Simulation summary

tetragonal Ir-Co-Al compound Ir5CoAl4 (space group P4/mmm, no. 123)
functional: PET-OMat-S (machine-learned potential)
lowest optical phonon at the zone centre (negative if imaginary): 63.01 cm⁻¹

Ba3In4O9 (space group R32)
functional: DD-RSH-CAM
calculated smallest direct gap: 3.912 eV

cubic Pb2CrWO6 (lead chromium tungsten oxide) (space group Fm-3m, no. 225), ε_[110] = +1.6%, uniaxial
functional: CHGNet 0.3.0 (machine-learned potential)
energy relative to the unstrained cell: -3.575 meV/atom
uniaxial stress, positive in tension: 0.170 GPa

tetragonal Ti-Ir compound TiIr (space group P4/mmm, no. 123), ε_[001] = -0.8%, uniaxial
functional: PET-OMat-S (machine-learned potential)
volume: 15.1 Å³ per atom
observed: unstrained TiIr (P4/mmm): volume 15.21 Å³/atom (diffraction)

trigonal CsTlMg2Sb2 (cesium thallium magnesium antimonide) (space group P-3m1, no. 164)
functional: N12-SX
calculated band gap: 0.49 eV

orthorhombic La4GeSi3 (space group Pmm2, no. 25)
functional: r2SCAN
longest distance from La to its first shell of neighbours: 3.335 Å

tetragonal Pd-Ag-Sn compound Pd2AgSn (space group P4/mmm, no. 123), cell parameters taken from Pd2CuSn
functional: TM
density of states within about 0.2 eV of the Fermi level: 0.405 states/eV per atom
mean Fermi velocity: 6.740 10⁵ m/s

trigonal WInO4 (tungsten indium oxide) (space group P-3m1, no. 164), -3% biaxial (10-10) strain at constant perpendicular cell length
functional: PBEsol
calculated band gap: 3.04 eV

orthorhombic copper metasilicate (CuSiO3) (space group Pmma, no. 51), (001) biaxial strain, ε = -1.6%
functional: mBEEF
remark: not the ground state
net moment: 0.20 μB per atom

NbSn2PtSe8 (space group P2/m)
functional: rev-vdW-DF2
volume: 24.5 Å³ per atom

orthorhombic Co6Zn2CdSi3 (cobalt zinc cadmium silicide) (space group Cmmm, no. 65)
functional: HISS
calculated band gap: 0.00 eV

tetragonal PbCdF4 (lead cadmium fluoride) (space group P4/mmm, no. 123), pressurized to 5 GPa
functional: PET-OMat-S+D3(BJ) (machine-learned potential)
volume: 14.6 Å³ per atom

rhombohedral Hf-Ti-Fe compound Hf3TiFe8 (space group R3m, no. 160)
functional: PET-OMat-S (machine-learned potential)
volume: 13.7 Å³ per atom

monoclinic MnBPb (space group P21/m, no. 11), parallel magnetic moments
functional: AM05
net moment: 0.73 μB per atom

trigonal Ni-Cu compound Ni7Cu2 (space group P-31m, no. 162)
functional: v2-sregTM
density of states within about 0.2 eV of the Fermi level: 1.156 states/eV per atom
spin polarisation near the Fermi level: -71.39 %
largest spin moment on one atom: 0.599 μB

rock-salt CdTe (space group Fm-3m), +1.6% uniaxial strain along [001], other dimensions held
functional: PBEsol
calculated band gap: 0.00 eV
observed: unstrained CdTe (F-43m): band gap 1.56 eV (bulk)

cubic FeCo3N (iron cobalt nitride) (space group Pm-3m, no. 221), uniaxial strain ∥ [110]: +2.4%, transverse dimensions constant
functional: LDA
density of states within about 0.2 eV of the Fermi level: 0.878 states/eV per atom
spin polarisation near the Fermi level: -67.16 %
largest spin moment on one atom: 3.004 μB

alpha-lead dioxide (space group Pbcn, no. 60)
functional: LDA
remark: doubtful: it relaxed to a cell whose proportions differ from the given one's by over 8%
volume: 13.1 Å³ per atom
observed: volume 13.49 Å³/atom (diffraction)

rhombohedral indium oxide, ε_[1-100] = -3%, uniaxial
functional: r2SCAN
mean electron mass: 0.19 electron masses
observed: unstrained In2O3 (Ia-3): electron mass 0.3 m_e (crystalline)

cubic Y2BiTe (yttrium bismuth telluride) (space group Fd-3m, no. 227)
functional: r2SCAN
volume: 30.5 Å³ per atom

cubic Ca-La-Au-Cu compound CaLaAuCu (space group F-43m, no. 216)
functional: HSE06
density of states within about 0.2 eV of the Fermi level: 0.523 states/eV per atom
mean Fermi velocity: 6.010 10⁵ m/s

tetragonal Fe-Pt-Zn compound FePt2Zn (space group P4/mmm, no. 123), (001) biaxial strain, ε = +1.2%
functional: PBEsol
lattice constant a: 2.802 Å
lattice constant c: 7.051 Å
density: 15.34 g/cm³
mean distance to the nearest neighbour: 2.645 Å
shortest distance from Zn to its first shell of neighbours: 2.666 Å
longest distance from Zn to its first shell of neighbours: 2.802 Å

cubic Cr6InP (chromium indium phosphide) (space group Pm-3, no. 200), cell parameters taken from Cr6AlP
functional: SevenNet-l3i5 (machine-learned potential)
bulk modulus: 388 GPa

TiP2O6F2 (space group P-3), at 0.5 GPa
functional: HSE06+D3
volume: 12.8 Å³ per atom